HfZrSn2Se8, freestanding sheet, uniaxial strain εxx = -1.2%, x ∥ shortest lattice vector | GGA-PBEsol | unit cell dimension a: 7.386 Å | b: 13.31 Å | average nearest-neighbor distance ⟨dNN⟩: 2.669 Å | thickness between the outermost atoms: 3.194 Å | d_min(Hf–first shell): 2.651 Å | maximum distance from Hf to its first-shell neighbors: 2.696 Å
MgCdZn3S5 in R3m | LDA | unit cell dimension a: 3.845 Å | lattice constant c: 47.59 Å | volumetric mass density: 4.032 g/cc | average nearest-neighbor distance ⟨dNN⟩: 2.326 Å
Sc5Al2P7 in C2/m | r²SCAN | unit cell dimension a: 11.79 Å | b: 5.273 Å | lattice constant c: 8.257 Å | volumetric mass density: 3.232 g/cc | average nearest-neighbor distance ⟨dNN⟩: 2.564 Å | lattice angle β of the conventional cell: 97.44 deg
CPb3 in P-4m2 | GGA-PBEsol | unit cell dimension a: 3.563 Å | lattice constant c: 8.472 Å | volumetric mass density: 9.784 g/cc | average nearest-neighbor distance ⟨dNN⟩: 2.537 Å | d_min(C–first shell): 2.267 Å | maximum distance from C to its first-shell neighbors: 2.267 Å
ScInAl2N4 in I-4, -2.4% axial strain in the [001] direction | GGA-PBEsol | unit cell dimension a: 4.729 Å | lattice constant c: 8.855 Å | volumetric mass density: 4.525 g/cc | average nearest-neighbor distance ⟨dNN⟩: 1.955 Å | d_min(N–first shell): 1.899 Å | maximum distance from N to its first-shell neighbors: 2.159 Å
BaMoP2O8 in C2/m, -1% uniaxial strain along [001] | GGA-PBEsol | unit cell dimension a: 8.409 Å | b: 5.285 Å | lattice constant c: 7.690 Å | volumetric mass density: 4.122 g/cc | average nearest-neighbor distance ⟨dNN⟩: 1.678 Å | d_min(Ba–first shell): 2.775 Å; vs expt.: BaMoP2O8 (C2/m): a = 8.178, b = 5.278, c = 7.802 Å (2 K, high-resolution neutron powder diffraction, on the paper's own axes)
Sn2S3Se in Cm, Cm order with 33% unlike pairs | PBE+D3(BJ) | unit cell dimension a: 24.39 Å | b: 3.712 Å | lattice constant c: 6.418 Å | volumetric mass density: 4.886 g/cc | average nearest-neighbor distance ⟨dNN⟩: 2.606 Å | lattice angle β of the conventional cell: 105.2 deg
ordered In0.75Al0.25Sb in R3m | GGA-PBEsol | unit cell dimension a: 4.551 Å | lattice constant c: 89.03 Å | volumetric mass density: 5.356 g/cc | average nearest-neighbor distance ⟨dNN⟩: 2.761 Å | d_min(Sb–first shell): 2.668 Å | maximum distance from Sb to its first-shell neighbors: 2.830 Å
MoReTe4, freestanding sheet, uniaxial strain εxx = +0.8%, x ∥ shortest lattice vector | GGA-PBEsol | unit cell dimension a: 3.375 Å | b: 6.147 Å | average nearest-neighbor distance ⟨dNN⟩: 2.677 Å | thickness between the outermost atoms: 4.012 Å | d_min(Mo–first shell): 2.716 Å | maximum distance from Mo to its first-shell neighbors: 2.950 Å
Mn8Fe7Ni in Pm-3m | GGA-PBE | unit cell dimension a: 5.649 Å
alpha-CsPbBr3, under biaxial strain of +2% in the (111) plane | GGA-PBE | unit cell dimension a: 6.037 Å | volumetric mass density: 4.382 g/cc | average nearest-neighbor distance ⟨dNN⟩: 3.256 Å | d_min(Pb–first shell): 3.018 Å | maximum distance from Pb to its first-shell neighbors: 3.018 Å | εzz (z normal to the (111) plane): -2.518 %; vs expt.: unstrained CsPbBr3 (orthorhombic, Pnma): density 4.86 g/cm³; unstrained CsPbBr3 (perovskite, Pm-3m): a = 5.874 Å (high-temperature form)
YGaAl2N4 in P-42m, -0.5% uniaxial strain along [001] | GGA-PBEsol | unit cell dimension a: 4.610 Å | lattice constant c: 4.655 Å | volumetric mass density: 4.509 g/cc | average nearest-neighbor distance ⟨dNN⟩: 1.969 Å | d_min(Ga–first shell): 1.997 Å | maximum distance from Ga to its first-shell neighbors: 1.997 Å
BaSrRu2O6 in Fm-3m | GGA-PBEsol | unit cell dimension a: 7.891 Å | volumetric mass density: 7.072 g/cc | average nearest-neighbor distance ⟨dNN⟩: 2.136 Å
W4S3Se4Te in P3m1, at 1.5 GPa | r²SCAN+D3(BJ) | unit cell dimension a: 3.259 Å | lattice constant c: 25.43 Å | volumetric mass density: 9.051 g/cc | average nearest-neighbor distance ⟨dNN⟩: 2.492 Å | d_min(Se–first shell): 2.513 Å | maximum distance from Se to its first-shell neighbors: 2.527 Å
BeGd2Ge3 in Fmmm | PBE+U | unit cell dimension a: 8.170 Å | b: 8.223 Å | lattice constant c: 14.14 Å
Mn2STe in Pm, +0.75% uniaxial strain along [100] | GGA-PBEsol (remark: doubtful) | unit cell dimension a: 6.486 Å
Bi3SbS3Te3 in R3m | PBE+D3(BJ) | unit cell dimension a: 4.161 Å | lattice constant c: 57.42 Å | volumetric mass density: 7.103 g/cc | average nearest-neighbor distance ⟨dNN⟩: 2.914 Å | d_min(Bi–first shell): 2.752 Å | maximum distance from Bi to its first-shell neighbors: 3.214 Å
AgI, sheet | GGA-PBEsol | unit cell dimension a: 4.322 Å | average nearest-neighbor distance ⟨dNN⟩: 2.856 Å | thickness between the outermost atoms: 3.733 Å
Zn3CdS2SeTe in Cm | r²SCAN | unit cell dimension a: 13.39 Å | b: 8.122 Å | lattice constant c: 9.706 Å | volumetric mass density: 5.026 g/cc | average nearest-neighbor distance ⟨dNN⟩: 2.427 Å | lattice angle β of the conventional cell: 133.5 deg
Hf5C2N3 in R-3m | GGA-PBE | unit cell dimension a: 3.243 Å | lattice constant c: 39.65 Å | volumetric mass density: 13.22 g/cc | average nearest-neighbor distance ⟨dNN⟩: 2.277 Å | d_min(N–first shell): 2.262 Å | maximum distance from N to its first-shell neighbors: 2.328 Å
Ta2Nb2As4SbP3 in Cm | GGA-PBEsol | unit cell dimension a: 9.268 Å | b: 3.350 Å | lattice constant c: 13.65 Å | volumetric mass density: 8.391 g/cc | average nearest-neighbor distance ⟨dNN⟩: 2.569 Å | lattice angle β of the conventional cell: 97.50 deg
SrSbSe2F in P4/nmm, under biaxial strain of -1.2% in the (001) plane | PBE+D3(BJ) | unit cell dimension a: 4.027 Å | lattice constant c: 14.42 Å | volumetric mass density: 5.487 g/cc | average nearest-neighbor distance ⟨dNN⟩: 2.589 Å | d_min(Sb–first shell): 2.550 Å | maximum distance from Sb to its first-shell neighbors: 2.550 Å; vs expt.: unstrained SrSbSe2F (P4/nmm): a = 4.193, c = 14.214 Å (powder diffraction)
BaCaRu2O6 in P4/mmm, at 10 GPa | r²SCAN | unit cell dimension a: 3.894 Å | lattice constant c: 7.769 Å | volumetric mass density: 6.703 g/cc | average nearest-neighbor distance ⟨dNN⟩: 2.090 Å | average distance from the Ru site to its 6 nearest neighbors: 1.947 Å
Pb3ZrTi2O9 in Pmm2 | GGA-PBEsol | unit cell dimension a: 3.963 Å | b: 11.79 Å | lattice constant c: 4.272 Å | volumetric mass density: 7.926 g/cc | average nearest-neighbor distance ⟨dNN⟩: 2.021 Å | d_min(Pb–first shell): 2.481 Å